DFT results

MoAs2 (C2/m), started as C2 by PBEsol => cell volume per atom 17 Å³/atom; vs experiment: MoAs2 (C2): volume = 16.77 Å³/atom (diffraction)
CoMnLaGe₂ (I4̄m2) by PET-OMat-S (machine-learned potential) (remark: not the ground state) => elastic constant C44 61.56 GPa, Voigt-Reuss-Hill Poisson ratio ν_VRH 0.273, polycrystalline P-wave velocity 4.668 km/s, transverse wave speed cT in a polycrystalline solid 2.608 km/s, Debye temperature from elastic constants 329.6 K